At the r²SCAN level, K2CuIrH6 (space group P-3m1, No. 164) (remark: doubtful) shows a directional harmonic mean hole mass ⟨1/m_h*⟩⁻¹ of 2.051 m0. According to r²SCAN, Zr2S (space group P6_3/mmc, No. 194) has a cell volume per atom of 20.4 Å³ per atom. At the r2SCAN50+SOC level, SrAsPN4 (space group Cc, No. 9) (using the CaAsPN4 cell parameters) shows a theoretical direct band gap of 8.173 eV. At the rSCAN level, Al2Se3 (space group R-3c) (remark: doubtful: it includes the strain energy of another functional's geometry) shows a ΔE_f of -0.93 eV per atom. As measured, Al2Se3 (phase not stated) has a formation enthalpy of -135 kcal/mol (298 K). According to PBEsol, MgGeO3 (space group R32, No. 155) has a static refractive index n(0) averaged over directions of 1.951 and a double refraction (n_e − n_o) of 0.036. When MgGeO3 (phase not stated) is measured, the refractive index is 1.755 (at 589 nm, middle principal value). At the PBEsol level, NaLiSe (space group R-3m, No. 166) shows a theoretical band-gap energy of 2.53 eV. According to rVV10, Ga2AlN3 (space group P3m1, No. 156) (under uniaxial strain of -1.5% in the [0001] direction) has a theoretical direct band gap of 2.129 eV. In experiments on Ga2AlN3 (alloy, P63mc), the band gap is 4.09 eV (film, photoluminescence peak). At the r²SCAN level, ordered Mg0.75Zn0.25Se (space group R-3m, No. 166) shows a unit cell dimension a of 3.844 Å, a unit-cell parameter c of 37.64 Å, a D_calc of 4.698 g/cc and an average nearest-neighbor distance ⟨d_NN⟩ of 2.708 Å. According to SevenNet-0 (machine-learned potential), Nb8Hf (space group I4/mmm) has a stiffness matrix element C11 of 188.8 GPa, a stiffness matrix element C12 of 141.3 GPa, a stiffness matrix element C13 of 144.0 GPa, a stiffness matrix element C33 of 196.8 GPa and a stiffness matrix element C44 of -1.80 GPa. At the PBEsol level, TaRh (space group P2/m, No. 10) shows a cell volume per atom of 15.4 Å³ per atom. At the rVV10 level, Ti4N4At3Br (space group Fmm2) shows a softest optical mode frequency at q = 0 (negative if unstable) of 41.41 1/cm. At the PBEsol+SOC level, Cr3WSb8 (space group P422, No. 89) shows a theoretical band-gap energy of 0.00 eV.